{"compound": "GaAuS2", "space_group": "P42/m", "method": "DFT (PBEsol)", "hole effective mass (harmonic mean over directions) [m_0]": 0.881, "polycrystalline shear modulus in the Voigt-Reuss-Hill approximation [GPa]": 5.73, "Young's modulus (Voigt–Reuss–Hill average) [GPa]": 14.08, "elastic constant C11 [GPa]": 12.74, "elastic constant C12 [GPa]": -2.27}
{"compound": "AuCaSrAs", "space_group": "F-43m", "method": "AM05", "calculated VBM–CBM gap [eV]": 0.35}
{"compound": "CsYIn2I6", "space_group": "R3", "method": "PET-OMat-S (machine-learned potential)", "K0 [GPa]": 9}
{"compound": "PdTaGe2", "space_group": "P4/nmm", "system": "fixed TaCuGe2 cell", "method": "DFT (PBEsol)", "intrinsic resistivity at 300 K [μΩ·cm]": 42.7}
{"compound": "Au2K2RbCsSb2", "space_group": "Pm", "method": "LAK", "calculated minimum vertical band gap [eV]": 1.412}
{"compound": "Cu3NbTi4", "space_group": "P4/mmm", "method": "MACE-MPA-0 (machine-learned potential)", "formation energy [eV atom⁻¹]": -0.03}
{"compound": "Ba2HfS2Se2", "space_group": "I4/mmm", "system": "-1.2% biaxial strain in the (001) plane", "method": "rVV10+SOC", "min. optical phonon freq. at Γ (imag. as negative) [cm^-1]": 58.63}
{"compound": "Ga2V3HfN2", "space_group": "P3m1", "method": "DFT-LDA", "remark": "doubtful: it includes the strain energy of another functional's geometry", "formation energy [eV atom⁻¹]": -1.04}
{"compound": "Al3CuTi4", "space_group": "P3m1", "method": "DFT (PBEsol)", "formation energy [eV atom⁻¹]": -0.10}
{"compound": "Rb4AuI2Cl", "space_group": "P2/m", "method": "DFT (PBEsol)", "Debye characteristic temperature from elastic data [K]": 114.6}
{"compound": "V4Ni5ZnO16", "space_group": "C2/m", "method": "DFT (r2SCAN)", "atomic volume [A^3/atom]": 10.6}
{"compound": "Ga2MgSe4", "space_group": "P-42m", "method": "hybrid DFT (HSE06)", "calculated minimum vertical band gap [eV]": 2.237, "experimental value": "Ga2MgSe4 (defect chalcopyrite-like, tetragonal, I-4): band gap 2.96 eV (powder, 300 K, UV-Vis-NIR diffuse reflectance)"}
{"compound": "AlCo2Sc", "space_group": "Fm-3m", "system": "fixed ScCo2Sn cell", "method": "HSE03", "remark": "doubtful", "min. optical phonon freq. at Γ (imag. as negative) [cm^-1]": 131.4}
{"compound": "FrPtH2", "space_group": "Cmcm", "method": "hybrid DFT (HSE06)", "density of states within about 0.4 eV of the Fermi energy [states/eV per atom]": 0.153, "highest phonon frequency at q = 0 for the cell used in the calculation [cm^-1]": 1621}
{"compound": "Hf3Ru2Fe", "space_group": "P4/mmm", "method": "DFT (r2SCAN)", "atomic volume [A^3/atom]": 16.4}
{"compound": "SrMg2Cu2", "space_group": "I4/mmm", "method": "MACE-MPA-0 (machine-learned potential)", "formation energy [eV atom⁻¹]": -0.09}
{"compound": "CuMoNbTi", "space_group": "F-43m", "system": "-0.5% (001) biaxial strain", "method": "DFT (r2SCAN)", "remark": "without LO-TO splitting", "highest phonon wavenumber at q = 0 (without LO–TO splitting) [cm^-1]": 238}
{"compound": "In2Ca3O6", "space_group": "I4/mmm", "method": "vdW-DF2", "hole effective mass (harmonic mean over directions) [m_0]": 1.030}
{"compound": "Mg3NSb", "space_group": "Pm-3m", "system": "at p = 2 GPa", "method": "DFT (PBEsol)", "min. optical phonon freq. at Γ (imag. as negative) [cm^-1]": 161.0, "orientation-averaged phonon thermal conductivity at room temperature [W/m-K]": 9.283, "κl,avg (300 K, no isotope scattering) [W/m-K]": 9.552}
{"compound": "Pb2Lu2O7", "space_group": "Fd-3m", "system": "fixed Lu2Sn2O7 cell", "method": "hybrid DFT (HSE06)", "calculated VBM–CBM gap [eV]": 2.63}
{"compound": "Ti", "space_group": "P6/mmm", "method": "DFT-LDA", "min. optical phonon freq. at Γ (imag. as negative) [cm^-1]": 134.4}
{"compound": "PtNbHfS6", "space_group": "P3m1", "method": "rVV10", "formation energy [eV atom⁻¹]": -1.08}
{"compound": "NiAgTe2", "space_group": "R-3m", "method": "DFT (PBEsol)", "density of states within about 0.2 eV of the Fermi energy [states/eV per atom]": 0.580, "mean Fermi velocity ⟨vF⟩ [10⁵ m/s]": 6.190, "polycrystalline shear modulus in the Voigt-Reuss-Hill approximation [GPa]": 25.04, "Young's modulus (Voigt–Reuss–Hill average) [GPa]": 68.24, "elastic constant C11 [GPa]": 116.4, "elastic constant C12 [GPa]": 53.50}
{"compound": "PtCo4Sc5", "space_group": "P4/mmm", "method": "DFT (PBEsol)", "K0 [GPa]": 130}
{"compound": "TlPd5", "space_group": "Cmmm", "method": "BLYP", "formation energy [eV atom⁻¹]": -0.09}
{"compound": "InZn2", "space_group": "Cmcm", "method": "HSE12", "calculated VBM–CBM gap [eV]": 0.00}
{"compound": "HgZn2Te3", "space_group": "I212121", "method": "HISS", "atomic volume [A^3/atom]": 27.4}
{"compound": "InAgAt4", "space_group": "I-4", "method": "r2SCAN+D4", "mean high-frequency relative permittivity": 4.970, "n∞ (orientational average)": 2.229}
{"compound": "Hf2ZrCN2", "space_group": "Imm2", "method": "hybrid DFT (HSE06)", "density of states within about 0.2 eV of the Fermi energy [states/eV per atom]": 0.217}
{"compound": "Ga3AsSb2", "space_group": "P3m1", "system": "at p = 8 GPa", "method": "MACE-MPA-0 (machine-learned potential)", "atomic volume [A^3/atom]": 24.7}
{"compound": "Zn3Cd2S2Te3", "space_group": "R3m", "system": "+2.4% (0001) biaxial strain", "method": "PET-OMat-S+D3(BJ) (machine-learned potential)", "atomic volume [A^3/atom]": 27.8}
{"compound": "AlAgSe2", "space_group": "P3m1", "method": "DFT-LDA", "calculated VBM–CBM gap [eV]": 0.67, "experimental value": "AlAgSe2 (I-42d): band gap 2.7 eV (powder, diffuse reflectance)"}